{"formula": "Na₂HgBr₂Cl₂", "sg": "Cmmm, No. 65", "xc": "DFT (r2SCAN)", "ρ [g cm⁻³]": 4.203, "mean NN distance [Å]": 2.796, "lattice parameter a [Å]": 7.852, "cell length b [Å]": 12.08, "unit-cell parameter c [Å]": 3.975, "mean separation ⟨d⟩ between bromine and its 4 closest neighbors [Å]": 2.905}
{"formula": "Nb₂V₂CN₃", "sg": "P3m1, No. 156", "xc": "DFT (r2SCAN)", "ρ [g cm⁻³]": 7.179, "mean NN distance [Å]": 2.123, "lattice parameter a [Å]": 2.864, "unit-cell parameter c [Å]": 11.13, "mean distance between the vanadium site and the 6 closest atoms [Å]": 2.091}
{"formula": "BaAg₂As₂ (barium silver arsenide)", "sg": "P4/mmm, No. 123", "xc": "DFT (r2SCAN)", "ρ [g cm⁻³]": 6.995, "mean NN distance [Å]": 2.876, "lattice parameter a [Å]": 4.372, "unit-cell parameter c [Å]": 6.246, "mean distance between the silver site and the 4 closest atoms [Å]": 2.739}
{"formula": "LiAg2Al3Te6", "sg": "P31m", "xc": "hybrid DFT (HSE06)", "ρ [g cm⁻³]": 5.530, "mean NN distance [Å]": 2.763, "lattice parameter a [Å]": 7.022, "unit-cell parameter c [Å]": 7.519, "mean separation ⟨d⟩ between silver and its 4 closest neighbors [Å]": 2.860, "mean separation ⟨d⟩ between lithium and its 4 closest neighbors [Å]": 2.841}
{"formula": "Ag₂CdZrTe₄ (silver cadmium zirconium telluride)", "sg": "I4̄2m, No. 121", "xc": "DFT (r2SCAN)", "ρ [g cm⁻³]": 5.677, "mean NN distance [Å]": 2.787, "lattice parameter a [Å]": 6.493, "unit-cell parameter c [Å]": 12.90, "mean distance between the zirconium site and the 4 closest atoms [Å]": 2.768}
{"formula": "NaF₂H", "sg": "P6₃/mmc, No. 194", "xc": "DFT (r2SCAN)", "ρ [g cm⁻³]": 2.217, "mean NN distance [Å]": 1.423, "lattice parameter a [Å]": 3.423, "unit-cell parameter c [Å]": 9.153, "mean distance between the sodium site and the 6 closest atoms [Å]": 2.288, "experiment": "NaF2H (R-3m): density = 2.14 g/cm³"}
{"formula": "Mn-Os-Sn compound Mn₂OsSn", "sg": "F4̄3m, No. 216", "xc": "DFT (r2SCAN)", "ρ [g cm⁻³]": 10.98, "mean NN distance [Å]": 2.740, "lattice parameter a [Å]": 6.327, "mean distance between the osmium site and the 8 closest atoms [Å]": 2.740}
{"formula": "Zn₂Hg₂SeS₃", "sg": "P1, No. 1", "xc": "hybrid DFT (HSE06)", "ρ [g cm⁻³]": 6.235, "mean NN distance [Å]": 2.391, "lattice parameter a [Å]": 3.919, "cell length b [Å]": 6.403, "unit-cell parameter c [Å]": 7.644, "mean distance between the mercury site and the 4 closest atoms [Å]": 2.698}
{"formula": "Nb-Zr-Zn compound NbZr₂Zn₃", "sg": "P4/mmm, No. 123", "xc": "DFT (r2SCAN)", "ρ [g cm⁻³]": 7.440, "mean NN distance [Å]": 2.811, "lattice parameter a [Å]": 3.416, "unit-cell parameter c [Å]": 9.019, "mean distance between the niobium site and the 8 closest atoms [Å]": 2.774}
{"formula": "AgCdICl₂", "sg": "Cm, No. 8", "xc": "DFT (PBEsol)", "ρ [g cm⁻³]": 4.837, "mean NN distance [Å]": 2.621, "lattice parameter a [Å]": 18.36, "cell length b [Å]": 4.045, "unit-cell parameter c [Å]": 8.011, "conventional unit cell angle β [deg]": 105.2}
{"formula": "Sc₂CSb", "sg": "P6₃/mmc, No. 194", "xc": "DFT (r2SCAN)", "ρ [g cm⁻³]": 5.157, "mean NN distance [Å]": 2.501, "lattice parameter a [Å]": 3.423, "unit-cell parameter c [Å]": 14.20, "mean distance between the scandium site and the 3 closest atoms [Å]": 2.310}
{"formula": "Hf-Au-Al compound HfAuAl", "sg": "Amm2, No. 38", "xc": "DFT (r2SCAN)", "ρ [g cm⁻³]": 12.38, "mean separation ⟨d⟩ between hafnium and its 14 closest neighbors [Å]": 3.035}
{"formula": "Ba₂Ac₂O₄IBr", "sg": "Amm2, No. 38", "xc": "DFT (r2SCAN)", "ρ [g cm⁻³]": 6.254, "mean NN distance [Å]": 2.724, "lattice parameter a [Å]": 6.117, "cell length b [Å]": 6.117, "unit-cell parameter c [Å]": 14.19, "mean separation ⟨d⟩ between iodine and its 22 closest neighbors [Å]": 4.128}
{"formula": "Ga₃AlAs₃N", "sg": "Pmm2, No. 25", "xc": "DFT (r2SCAN)", "ρ [g cm⁻³]": 5.164, "mean NN distance [Å]": 2.212, "lattice parameter a [Å]": 3.761, "cell length b [Å]": 7.680, "unit-cell parameter c [Å]": 5.288, "mean distance between the arsenic site and the 4 closest atoms [Å]": 2.424}
{"formula": "Zr₂TiVAs₂ (zirconium titanium vanadium arsenide)", "sg": "Immm, No. 71", "xc": "DFT (r2SCAN)", "ρ [g cm⁻³]": 6.958, "mean NN distance [Å]": 2.677, "mean separation ⟨d⟩ between titanium and its 8 closest neighbors [Å]": 2.654, "mean separation ⟨d⟩ between vanadium and its 8 closest neighbors [Å]": 2.646}
{"formula": "MgHg₂Te₃ (magnesium mercury telluride)", "sg": "P3m1, No. 156", "xc": "DFT (r2SCAN)", "ρ [g cm⁻³]": 6.408, "mean NN distance [Å]": 2.823, "lattice parameter a [Å]": 4.632, "unit-cell parameter c [Å]": 11.27, "mean distance between the mercury site and the 4 closest atoms [Å]": 2.843}
{"formula": "La-Hg-Al compound LaHg₃Al", "sg": "I4mm, No. 107", "xc": "DFT (r2SCAN)", "ρ [g cm⁻³]": 10.56, "mean NN distance [Å]": 2.776, "lattice parameter a [Å]": 4.632, "unit-cell parameter c [Å]": 11.25, "avg. 1NN shell distance (Hg site) [Å]": 2.808}
{"formula": "In2S2Se", "sg": "Imm2", "xc": "DFT (r2SCAN)", "ρ [g cm⁻³]": 4.459, "mean NN distance [Å]": 2.516, "lattice parameter a [Å]": 3.979, "cell length b [Å]": 12.35, "unit-cell parameter c [Å]": 5.650, "mean distance between the indium site and the 4 closest atoms [Å]": 2.519}
{"formula": "Ti₂NbC₂ (titanium niobium carbide)", "sg": "C2/c, No. 15", "xc": "DFT (r2SCAN)", "ρ [g cm⁻³]": 5.628, "mean NN distance [Å]": 2.122, "lattice parameter a [Å]": 5.343, "cell length b [Å]": 9.268, "unit-cell parameter c [Å]": 5.355, "conventional unit cell angle β [deg]": 108.9}
{"formula": "MgY₃C (magnesium yttrium carbide)", "sg": "Pm3̄m, No. 221", "xc": "DFT (r2SCAN)", "ρ [g cm⁻³]": 4.042, "mean NN distance [Å]": 2.703, "lattice parameter a [Å]": 4.993, "mean distance between the carbon site and the 6 closest atoms [Å]": 2.497}
{"formula": "Cd₆S₃Se₂Te", "sg": "P4̄m2, No. 115", "xc": "DFT (r2SCAN)", "ρ [g cm⁻³]": 5.214, "mean NN distance [Å]": 2.601, "lattice parameter a [Å]": 4.308, "unit-cell parameter c [Å]": 18.12, "mean distance between the cadmium site and the 4 closest atoms [Å]": 2.633}
{"formula": "Pt2CuGa2", "sg": "P-3m1", "xc": "DFT (r2SCAN)", "ρ [g cm⁻³]": 12.47, "mean NN distance [Å]": 2.517, "lattice parameter a [Å]": 4.191, "unit-cell parameter c [Å]": 5.194, "mean distance between the copper site and the 6 closest atoms [Å]": 2.591}
{"formula": "A15 Ta3Au", "sg": "Pm-3n", "case": "+0.5% uniaxial strain along [001]", "xc": "DFT (r2SCAN)", "ρ [g cm⁻³]": 17.32, "mean NN distance [Å]": 2.682, "minimum distance from Au to its nearest neighbors [Å]": 2.910, "maximum distance from Au to its first-shell neighbors [Å]": 2.923, "strain averaged over the two transverse directions [%]": -0.110}
{"formula": "AgAlSiS4", "sg": "I-4", "xc": "DFT (r2SCAN)", "ρ [g cm⁻³]": 3.134, "mean NN distance [Å]": 2.210, "lattice parameter a [Å]": 5.720, "unit-cell parameter c [Å]": 9.431, "mean distance between the sulfur site and the 2 closest atoms [Å]": 2.198}
{"formula": "ZnIn₂SnAs₄ (zinc indium tin arsenide)", "sg": "I4̄2m, No. 121", "xc": "DFT (r2SCAN)", "ρ [g cm⁻³]": 5.510, "mean NN distance [Å]": 2.538, "lattice parameter a [Å]": 5.984, "unit-cell parameter c [Å]": 12.01, "mean distance between the arsenic site and the 4 closest atoms [Å]": 2.596}
{"formula": "In₃PSb₂", "sg": "P3m1, No. 156", "xc": "DFT (r2SCAN)", "ρ [g cm⁻³]": 5.361, "mean NN distance [Å]": 2.708, "lattice parameter a [Å]": 4.474, "unit-cell parameter c [Å]": 22.12, "mean distance between the indium site and the 4 closest atoms [Å]": 2.751}
{"formula": "Hf3TaO", "sg": "Pm-3m", "case": "+3% uniaxial strain along [110]", "xc": "DFT (r2SCAN)", "ρ [g cm⁻³]": 13.75, "mean NN distance [Å]": 2.401, "minimum distance from Hf to its nearest neighbors [Å]": 2.183, "maximum distance from Hf to its first-shell neighbors [Å]": 2.251, "strain averaged over the two transverse directions [%]": -0.797}
{"formula": "MnTe₂ (manganese ditelluride)", "sg": "P3̄m1, No. 164", "xc": "r2SCAN+rVV10", "ρ [g cm⁻³]": 6.527, "mean NN distance [Å]": 2.715, "lattice parameter a [Å]": 3.916, "unit-cell parameter c [Å]": 5.941, "mean distance between the tellurium site and the 3 closest atoms [Å]": 2.715, "experiment": "MnTe2 (Pa-3): density = 6.15 g/cm³ (from lattice constant)"}
{"formula": "Na₂SnO₃ (sodium metastannate)", "sg": "C2/c, No. 15", "xc": "DFT (r2SCAN)", "ρ [g cm⁻³]": 4.034, "mean NN distance [Å]": 2.079, "lattice parameter a [Å]": 10.04, "cell length b [Å]": 6.811, "unit-cell parameter c [Å]": 5.749, "conventional unit cell angle β [deg]": 117.0}
{"formula": "Ta-Nb-Co-Al compound TaNbCo₄Al₆", "sg": "I4/mmm, No. 139", "xc": "DFT (r2SCAN)", "ρ [g cm⁻³]": 7.151, "mean NN distance [Å]": 2.510, "lattice parameter a [Å]": 4.007, "unit-cell parameter c [Å]": 19.42, "mean separation ⟨d⟩ between niobium and its 12 closest neighbors [Å]": 2.848, "mean separation ⟨d⟩ between tantalum and its 12 closest neighbors [Å]": 2.848}
{"formula": "La-Nb-Al compound LaNbAl₄", "sg": "F4̄3m, No. 216", "xc": "DFT (r2SCAN)", "ρ [g cm⁻³]": 4.909, "mean NN distance [Å]": 2.873, "lattice parameter a [Å]": 7.718, "mean distance between the lanthanum site and the 16 closest atoms [Å]": 3.237}
{"formula": "NaNbO₃ (sodium niobium oxide)", "sg": "R3c, No. 161", "xc": "DFT (r2SCAN)", "ρ [g cm⁻³]": 4.547, "mean NN distance [Å]": 1.987, "lattice parameter a [Å]": 5.488, "unit-cell parameter c [Å]": 13.77, "mean distance between the sodium site and the 6 closest atoms [Å]": 2.453, "experiment": "a = 5.486, c = 13.73 Å (84 K, diffraction); NaNbO3 (orthorhombic, Pbcm): density = 4.55 g/cm³"}